DFT results

Task: estimate the PBE result for Cu2InGaO4 (P-3m1).
Answer: volume per atom 12.9 Å^3/atom

Task: estimate the PBEsol result for Pb<sub>2</sub>LaPS<sub>6</sub> (C2/m, no. 12) (remark: doubtful: it includes the strain energy of another functional's geometry).
Answer: formation enthalpy -0.62 eV atom⁻¹

Q: What does PBEsol give for CoNi2Cu (P2/m) (-0.8% uniaxial strain along [010])?
A: The volume per atom is 10.6 Å^3/atom.

Task: estimate the PET-OMat-S+D3(BJ) (machine-learned potential) result for Ti<sub>3</sub>SiO<sub>8</sub> (C2/m, no. 12) ((001) biaxial strain, ε = +1%).
Answer: volume per atom 9.9 Å^3/atom

Task: estimate the PBE result for Rb5NaSe3 (P-62m).
Answer: formation enthalpy -0.92 eV atom⁻¹

Q: What does r2SCAN give for lead indium niobate (Amm2, no. 38)?
A: The incompressibility is 96 GPa.

As measured, La3Sn4 (Cmcm) has a = 4.514, b = 11.904, c = 15.838 Å (single crystal, single-crystal X-ray diffraction, on the paper's own axes).
Task: estimate the PBE result for La<sub>3</sub>Sn<sub>4</sub> (Cmcm, no. 63) (uniaxially strained by -0.75% along [010]).
Answer: cell parameter a 4.594 angstrom, length of lattice vector b 11.90 angstrom, c 16.05 angstrom, density 6.747 g cm⁻³, nearest-neighbor distance averaged over all atoms 3.145 angstrom and shortest La–neighbor distance in the first coordination shell 3.225 angstrom

Task: estimate the r2SCAN+D3(BJ)-ATM result for CuScPCl (R3m, no. 160).
Answer: mean Fermi velocity ⟨v<sub>F</sub>⟩ 2.967 10⁵ m/s, spin polarization around the Fermi energy 64.12 % and maximum atom-resolved spin moment 0.190 Bohr magnetons

Task: estimate the PBEsol result for Sc<sub>2</sub>GaAlO<sub>6</sub> (P-6m2, no. 187) (uniaxially strained by +0.8% along [0001]).
Answer: mean transverse normal strain -0.233 %

Q: What does LDA give for Ga3AlAs4 (P3m1) (remark: without LO-TO splitting)?
A: The highest Γ-point phonon frequency is 373 cm-1.

Task: estimate the BLYP result for Y2BiNbO7 (Imma) (remark: doubtful: it includes the strain energy of another functional's geometry).
Answer: formation enthalpy -2.93 eV atom⁻¹

Task: estimate the PBE result for SnGeSeTe (P4mm) (-1.5% uniaxial strain along [100]).
Answer: volume per atom 29.1 Å^3/atom

Q: What does PBE give for GeScSbTe<sub>4</sub> (I-4m2, no. 119)?
A: The volume per atom is 31.2 Å^3/atom.

Task: estimate the PBEsol result for Sr<sub>2</sub>HfPbO<sub>6</sub> (P4/mmm, no. 123).
Answer: formation enthalpy -2.58 eV atom⁻¹

Q: What does PBE give for Hf<sub>5</sub>NbCN<sub>5</sub> (P3m1, no. 156) (under 8 GPa)?
A: The cell parameter a is 3.186 angstrom, the c is 15.54 angstrom, the density is 12.97 g cm⁻³, the nearest-neighbor distance averaged over all atoms is 2.240 angstrom, the shortest Nb–neighbor distance in the first coordination shell is 2.235 angstrom and the maximum first-shell Nb–neighbour separation r<sub>max</sub> is 2.238 angstrom.

Q: What does r2SCAN give for YHf<sub>2</sub>Zr (Pmm2, no. 25) (remark: without LO-TO splitting)?
A: The highest Γ-point phonon frequency is 174 cm-1.

Task: estimate the PBEsol result for ZrTiSi<sub>2</sub> (P2<sub>1</sub>/m, no. 11).
Answer: volume per atom 16.0 Å^3/atom

Q: What does PBE give for Pb3SnTi2O9 (Pmm2) (+1.2% biaxial strain in the (010) plane)?
A: The maximum first-shell Pb–neighbour separation r<sub>max</sub> is 2.929 angstrom and the strain perpendicular to the (010) plane is -0.894 %.

Q: What does PBEsol give for VSiC<sub>2</sub> (Pm, no. 6)?
A: The formation enthalpy is -0.12 eV atom⁻¹.

Q: What does r2SCAN give for La2ScAlO6 (P4/mmm)?
A: The calculated smallest direct gap is 3.420 eV.

Task: estimate the SevenNet-l3i5 (machine-learned potential) result for Ga4Sb3As (Pmm2).
Answer: volume per atom 27.9 Å^3/atom

Q: What does rev-vdW-DF2 give for SnGe<sub>3</sub>Se<sub>4</sub> (Pm, no. 6)?
A: The calculated smallest direct gap is 0.812 eV.

Task: estimate the PBE result for TaVO<sub>5</sub> (P2<sub>1</sub>/m, no. 11) ((001) biaxial strain, ε = -1.2%).
Answer: calculated smallest direct gap 1.683 eV

Task: estimate the SevenNet-l3i5 (machine-learned potential) result for HfWN2 (P-6) (remark: without LO-TO splitting).
Answer: highest Γ-point phonon frequency 602 cm-1

Task: estimate the revPBE result for IrNi<sub>3</sub>Ge<sub>2</sub>Si<sub>2</sub> (Pm, no. 6).
Answer: DOS near E<sub>F</sub> (about ±0.2 eV) 0.293 states/eV per atom

Q: What does r2SCAN give for Zr2AlC MAX phase (P63/mmc) (+1% uniaxial strain along [0001], other dimensions held)?
A: The DOS near E<sub>F</sub> (about ±0.2 eV) is 0.313 states/eV per atom, the strain-induced change in total energy is 1.271 meV atom⁻¹ and the uniaxial normal stress (compression negative) is 2.330 GPa.

Q: What does PET-OMat-S (machine-learned potential) give for CsHgSbSe<sub>3</sub> (Cmc2<sub>1</sub>, no. 36) ((100) biaxial strain, ε = -1%)?
A: The strain-induced change in total energy is 0.568 meV atom⁻¹ and the average in-plane normal stress (+ tensile, − compressive) is -0.273 GPa.

Q: What does EAM (force field) give for Mo<sub>2</sub>PtAg (Pmm2, no. 25) (uniaxially strained by -2.4% along [010])?
A: The strain-induced change in total energy is 5.245 meV atom⁻¹ and the uniaxial normal stress (compression negative) is -4.211 GPa.

Q: What does PBEsol give for CdPbSSe (R3m, no. 160) ((10-10) biaxial strain, ε = +2%)?
A: The volume per atom is 24.3 Å^3/atom.

Task: estimate the WC result for W<sub>3</sub>NbO<sub>8</sub> (P2/m, no. 10).
Answer: DOS near E<sub>F</sub> (about ±0.4 eV) 0.393 states/eV per atom

Task: estimate the r2SCAN+D3(BJ) result for MoSeTe (P-6m2, no. 187) ((0001) biaxial strain, ε = -4.5%).
Answer: wavenumber of the lowest-lying optical phonon at the Brillouin zone centre (negative if imaginary) 26.34 cm-1

Q: What does PBE+D3(BJ) give for As<sub>2</sub>Sb<sub>2</sub>S<sub>3</sub>Se<sub>3</sub> (R3m, no. 160) (under 1 GPa)?
A: The cell parameter a is 3.802 angstrom, the c is 53.68 angstrom, the density is 5.384 g cm⁻³, the nearest-neighbor distance averaged over all atoms is 2.651 angstrom and the average of the 6 shortest interatomic distances from the As site is 2.684 angstrom.